DFT results

Formula & Space group & System & Functional & Calculated smallest direct gap [eV] & measured \\
\hline
Ga2AlP3 & I-4m2 & -1.6% biaxial strain in the (001) plane & GW (G0W0@PBEsol) & 2.552 & - \\
CdSn$_{3}$O$_{4}$ & - & 2D sheet, lattice fixed to that of Sn$_{3}$ZnO$_{4}$ & HSE06@PBE & 2.221 & - \\
TiZrBa$_{2}$O$_{6}$ & Pmm2, No. 25 & uniaxially strained by +0.75% along [001] & HSE06 & 4.302 & - \\
ScYSi$_{2}$O$_{7}$ & C2, No. 5 & - & PBE0 & 7.582 & - \\
Cu3TaTe3Se & R3m & +1.2% biaxial strain in the (10-10) plane & r2SCAN0 & 3.196 & - \\
GeTiO$_{4}$ & Cmmm, No. 65 & lattice fixed to that of GeSiO$_{4}$ & WC & 1.540 & - \\
SnGe2SeTe2 & P3m1 & +5.4% shear strain between [0001] and [1-100] & PBE & 0.517 & - \\
BiSbSe$_{2}$Te & - & 2D sheet, +1.5% equibiaxial in-plane strain & HSE06@PBE & 1.736 & - \\
CuAlS2 & I-42d & on the lattice of CuAlSe2 & HSE06 & 1.808 & unstrained CuAlS2 (chalcopyrite, I-42d): band gap = 3.49 eV \\
Li$_{6}$AsPO$_{8}$ & P23, No. 195 & - & HSE06@PBE & 6.377 & - \\
Al$_{5}$AgSe$_{8}$ & F$\bar{4}$3m, No. 216 & - & HSE06@PBE & 1.280 & - \\
InGaO3 & Cm & - & LDA & 1.259 & InGaO3 (β-Ga2O3 type, C2/m): band gap = 3.3 eV (approximate) \\
CdI$_{2}$ (cadmium(II) iodide) & - & 2D sheet & SCAN & 3.097 & - \\
Al4SbAs3 & P-43m & - & HSE06@PBE & 1.337 & - \\
wurtzite cadmium telluride & - & - & HSE06@PBE & 1.485 & CdTe (P63mc): band gap = 1.47 eV (film, UV-Vis absorption) \\
RbCl & Pm-3m & -1.2% biaxial strain in the (110) plane & HSE06@PBE & 6.566 & unstrained RbCl (NaCl type, Fm-3m): band gap = 8.2 eV \\